NiCoIn [#194] by DFT-PBE -> density 9.114 g/cm³, mean distance to the nearest neighbour 2.536 Å, lattice constant a 4.346 Å, lattice constant c 5.178 Å, mean distance from the Co site to its 11 nearest neighbours 2.695 Å
D022 VAl3 [#139], (001) biaxial strain, ε = +3.6% by DFT (r2SCAN) -> density of states within about 0.2 eV of the Fermi level 0.234 states/eV per atom, mean Fermi velocity 1.927 10⁵ m/s, energy relative to the unstrained cell 34.43 meV/atom, mean in-plane stress, positive in tension 9.899 GPa
HFeO2 [Pmn21], +0.8% biaxial strain in the (001) plane by DFT-PBEsol -> longest distance from H to its first shell of neighbours 1.076 Å, strain normal to the (001) plane -0.517 %
hexagonal FeGe, under +3.6% shear between [0001] and [1-100] by RPBE -> magnetic moment 0.66 μB/atom [measured: unstrained FeGe (cubic B20, P213): saturation moment per atom 0.5 μB]
Zn4GeSi3N8 [#81] by DFT (LDA) -> electron effective mass 0.31 m_e
Mg5ZnO6 [#187] by DFT (r2SCAN) -> calculated band gap 3.27 eV
rock-salt AgCl [Fm-3m] by PBE0@PBE -> calculated band gap 3.12 eV [measured: band gap 3.25 eV]
BiSb5Se9, nanosheet, uniaxial ΔL/L_0 = +0.8% along the in-plane direction orthogonal to a shortest lattice vector by PET-OMAD-S (machine-learned potential) -> energy relative to the unstrained cell 0.261 meV/atom, uniaxial stress, positive in tension 0.363 N/m
face-centered cubic Ir, P = 1.5 GPa by DFT-PBE -> lattice constant a 3.868 Å, density 22.06 g/cm³, mean distance to the nearest neighbour 2.735 Å, shortest distance from Ir to its first shell of neighbours 2.735 Å, longest distance from Ir to its first shell of neighbours 2.735 Å, change in volume -0.424 % [measured: Ir (cubic, Fm-3m) at ambient pressure: density 22.5 g/cm³; Ir (fcc, Fm-3m) at ambient pressure: a = 3.839 Å (synthetic)]
BaAl4 [I4/mmm], +3% biaxial strain in the (001) plane by RPBE -> density of states within about 0.2 eV of the Fermi level 0.316 states/eV per atom, energy relative to the unstrained cell 11.36 meV/atom, mean in-plane stress, positive in tension 2.297 GPa
TiTaCSi [#160] by WC -> calculated band gap 0.00 eV
MgP2SnS6, nanosheet, isotropic in-plane strain of -1.6% by DFT (r2SCAN) -> electron affinity 3.63 eV
B4As3Sb [#8], (001) biaxial strain, ε = -3% by PET-MAD-S 1.6 (machine-learned potential) -> volume 14.1 Å³/atom
NiMn [#166] by DFT (LDA) (remark: doubtful) -> volume 10.0 Å³/atom [measured: NiMn (P4/mmm): volume 11.89 Å³/atom (diffraction)]
AgCrO2 [#12] by DFT (r2SCAN) -> largest spin moment on one atom 2.829 μB
ZnGeN2 [#166], (10-10) biaxial strain, ε = +1.5% by PET-OMAD-S (machine-learned potential) -> energy relative to the unstrained cell 5.590 meV/atom, mean in-plane stress, positive in tension 5.889 GPa
CoAg [P2/m] by EAM (force field) -> bulk modulus 153 GPa
Sc2AlN3 [#164], +1% strain applied along the [1-100] axis by rSCAN -> volume 10.4 Å³/atom
Ag2InGaTe4 [#82] by PET-MAD-S 1.6+D3(BJ) (machine-learned potential) -> volume 31.8 Å³/atom
Li5NbO5 [#12] by DFT-PBE (remark: doubtful) -> electron effective mass 1.02 m_e
Pd [Fm-3m] by TPSS -> volume 14.9 Å³/atom [measured: volume 14.71 Å³/atom (diffraction)]
TaNbO4 [#65], P = 9 GPa by DFT-PBEsol -> volume 11.3 Å³/atom
Be3Cu [#12], (010) biaxial strain, ε = -3% by PET-OMat-S (machine-learned potential) -> volume 8.7 Å³/atom
AlB3N4 [Imm2] by GFN1-xTB (tight binding) (remark: doubtful: it relaxed to a cell whose proportions differ from the given one's by over 8%) -> volume 11.5 Å³/atom
Sn2SiGe3 [Cm], +0.5% uniaxial strain along [010] by PET-OMAD-S (machine-learned potential) -> volume 25.9 Å³/atom
Ca2ZnN2 [#139], (001) biaxial strain, ε = +2.4% by DFT-PBEsol -> lattice constant a 3.635 Å, lattice constant c 12.36 Å, density 3.529 g/cm³, mean distance to the nearest neighbour 2.029 Å, shortest distance from Ca to its first shell of neighbours 2.341 Å, longest distance from Ca to its first shell of neighbours 2.578 Å [measured: unstrained Ca2ZnN2 (I4/mmm): a = 3.583, c = 12.658 Å]
BaAs2 [#191], with the lattice vectors of BaSi2 by DFT-PBEsol (remark: doubtful) -> mean Fermi velocity 6.991 10⁵ m/s
CdZnIn4O8 [#216] by revPBE (remark: doubtful: it includes the strain energy of another functional's geometry) -> formation energy -1.34 eV/atom
CdMg5Te6 [C2] by DFT (LDA) -> bulk modulus 52 GPa
hexagonal La2O2S [P-3m1] by DFT (LDA) -> calculated smallest direct gap 3.362 eV
VSiC2 [#186] by revPBE -> density of states within about 0.2 eV of the Fermi level 0.534 states/eV per atom
MnGe3S2Se2 [#44], (001) biaxial strain, ε = -1.5% by DFT-PBE -> largest spin moment on one atom 4.299 μB, energy relative to the unstrained cell 5.062 meV/atom, mean in-plane stress, positive in tension -2.559 GPa